Task: estimate the MACE-MPA-0+D3(BJ) (machine-learned potential) result for tetragonal RbLiMgS$_2$ (#119).
Answer: energy of formation -1.47 eV/atom

Task: estimate the SevenNet-0 (machine-learned potential) result for Pd4Si3Ge (Pm) (remark: doubtful: it relaxed to a cell whose proportions differ from the given one's by over 8%).
Answer: lowest optical phonon at the zone centre (negative if imaginary) 64.79 cm⁻¹

Task: estimate the r2SCAN+SOC result for tetragonal SrAuIn$_2$Ge (#107) (uniaxially strained by +0.5% along [110]).
Answer: density of states within about 0.2 eV of the Fermi level 0.238 states/eV per atom, energy relative to the unstrained cell 0.146 meV/atom and uniaxial stress, positive in tension 0.385 GPa

Q: What does PET-OMat-S (machine-learned potential) give for rhombohedral Ag$_2$PbSnCl$_6$ (#146)?
A: The elastic constant C44 is 3.92 GPa, the highest zone-centre vibration of the computed cell is 217.7 cm⁻¹, the Poisson's ratio (Hill average) is 0.407, the longitudinal speed of sound in a polycrystal is 2.243 km/s, the transverse speed of sound in a polycrystal is 0.887 km/s and the elastic Debye temperature is 97.32 K.

Task: estimate the r²SCAN result for orthorhombic HfTi$_2$O (#65).
Answer: lowest optical phonon at the zone centre (negative if imaginary) 155.7 cm⁻¹

In experiments on Cu2ZnSnSe4 (I-4), the thermal conductivity is 3.75 W/(m K) (at slightly above 300 K, on a pressed powder). In experiments on Cu2ZnSnSe4 (I-4) at ambient pressure, the thermal conductivity is 3.3 W/(m K) (300 K) and the thermal conductivity is 3.2 W/(m K).
Q: What does r²SCAN give for kesterite Cu2ZnSnSe4 (I-4) (at 3 GPa)?
A: The lowest optical phonon at the zone centre (negative if imaginary) is 56.28 cm⁻¹, the mean lattice thermal conductivity at 300 K is 7.943 W/(m K), the lattice thermal conductivity across the c axis at 300 K is 7.945 W/(m K), the lattice thermal conductivity along the c axis at 300 K is 7.937 W/(m K) and the mean lattice thermal conductivity at 300 K with a single isotope of each element is 8.049 W/(m K).

Q: What does HSE give for TaNbMoAl (P4mm)?
A: The volume is 16.7 Å³/atom.

Measurements on FePt3 (disordered fcc, Fm-3m) find a saturation moment per atom of 1 μB (disordered by cold working, low temperature).
Q: What does r2SCAN-L give for FePt3 (P4/mmm)?
A: The net moment is 0.00 μB/atom.

Q: What does r²SCAN give for β-TaNO (P21/c) (-0.8% biaxial strain in the (010) plane)?
A: The static permittivity is 25.2.

Q: What does PET-OMAD-S (machine-learned potential) give for orthorhombic ordered Mg$_{0.25}$Zn$_{0.75}$S$_{0.25}$Te$_{0.75}$ (#25)?
A: The volume is 26.7 Å³/atom.

Task: estimate the TM result for tetragonal NbV$_2$Al (#139).
Answer: volume 15.0 Å³/atom

Q: What does r²SCAN give for rhombohedral IrLiSe2 (R-3m, No. 166) (on the lattice of LiIrS2) (remark: doubtful: two programs disagree under PBEsol)?
A: The static permittivity is 18.9.

Q: What does PET-OMat-S (machine-learned potential) give for orthorhombic Mo$_3$In (#65) (remark: without LO-TO splitting)?
A: The top optical phonon is 237 cm-1.

Task: estimate the GGA-PBEsol result for tetragonal CuHg$_2$GaSe$_4$ (#82).
Answer: lowest optical phonon at the zone centre (negative if imaginary) 29.70 cm⁻¹

Q: What does PBEsol+SOC give for orthorhombic MgFe$_2$O$_3$ (#71)?
A: The calculated band gap is 0.00 eV.

Q: What does HSE give for tetragonal TiIr$_2$Al (#139)?
A: The elastic constant C13 is 174.0 GPa, the elastic constant C33 is 423.1 GPa, the elastic constant C44 is 139.6 GPa, the Poisson's ratio (Hill average) is 0.268, the longitudinal speed of sound in a polycrystal is 5.769 km/s and the transverse speed of sound in a polycrystal is 3.248 km/s.

In experiments on unstrained NaCl (Fm-3m), the static permittivity is 5.85 (single crystal, static).
Task: estimate the GGA-PBEsol result for halite (sodium chloride) (+0.8% (110) biaxial strain).
Answer: static permittivity 6.2

Q: What does r2SCAN+D3(BJ) give for rhombohedral NbS$_2$H (#160)?
A: The hole mass (harmonic mean over directions) is 0.932 m_e.

Q: What does HSE give for triclinic NaGaGeSeS$_3$ (#1)?
A: The volume is 25.4 Å³/atom.

Task: estimate the PET-OMAD-S (machine-learned potential) result for orthorhombic ordered Ga$_{0.75}$Al$_{0.25}$P$_{0.5}$As$_{0.5}$ (#35).
Answer: bulk modulus 73 GPa

Q: What does B3PW91 give for V4Co4Si3Ge (P-43m)?
A: The calculated band gap is 1.87 eV.

Task: estimate the r²SCAN result for Al3P2As (Pmm2).
Answer: density 2.830 g/cm³, mean distance to the nearest neighbour 2.388 Å, lattice constant a 3.920 Å, lattice constant b 11.77 Å, lattice constant c 5.540 Å and mean distance from the Al site to its 4 nearest neighbours 2.401 Å

Task: estimate the rVV10 result for trigonal Ga$_3$Al$_3$TeSe$_2$S$_3$ (#157).
Answer: volume 25.0 Å³/atom

Q: What does HSE give for Sr2LaNi (P4mm)?
A: The calculated band gap is 0.00 eV.

Experiment gives BaSiO3 (P212121) a formation enthalpy of -1623.6 kJ/mol (298 K).
Q: What does r²SCAN give for cubic perovskite barium metasilicate?
A: The energy of formation is -2.72 eV/atom.

Q: What does PET-OMat-S (machine-learned potential) give for Sr2Ru4SiGe3 (Amm2)?
A: The bulk modulus is 73 GPa.

Q: What does HSE give for hexagonal AuCu$_6$Ge (#187)?
A: The calculated band gap is 0.00 eV.

Task: estimate the GGA-PBEsol result for tetragonal NbAlN$_2$ (#141).
Answer: energy of formation -1.12 eV/atom

Task: estimate the LC-ωPBE result for Au2ZnSiTe4 (I-4).
Answer: calculated smallest direct gap 5.288 eV

Experiment gives In0.2Al0.8N (alloy, P63mc) a band gap of 4.44 eV (film, in the basal plane, 300 K, spectroscopic ellipsometry).
Q: What does GGA-PBEsol give for rhombohedral ordered In$_{0.2}$Al$_{0.8}$N (#166) (+0.8% (0001) biaxial strain)?
A: The calculated band gap is 2.75 eV.

Q: What does PET-OMat-S (machine-learned potential) give for tetragonal RuRh$_2$Ga$_3$ (#123)?
A: The shear modulus (Hill average) is 78.39 GPa, the Young's modulus (Hill average) is 205.9 GPa, the elastic constant C11 is 300.2 GPa, the elastic constant C12 is 126.5 GPa, the elastic constant C13 is 123.2 GPa and the elastic constant C33 is 305.6 GPa.

Q: What does MACE-MPA-0 (machine-learned potential) give for TaV2C2 (R-3m) (on the lattice of HfV2C2)?
A: The lowest optical phonon at the zone centre (negative if imaginary) is 128.3 cm⁻¹.